In the lab, MnCoGe (Pnma) shows a saturation moment per atom of 1.29 μB (polycrystal, 2 K, magnetometry to 7 T). At the DFT (PBEsol) level, MnCoGe (space group I4mm) shows a net spin moment of 0.99 μB per atom. In the lab, unstrained V (Im-3m) shows a volume of 13.83 Å³/atom (298 K, diffraction). At the MACE-MPA-0 (machine-learned potential) level, bcc V (+2% biaxial strain in the (111) plane) shows a V/N of 13.3 Å3/atom.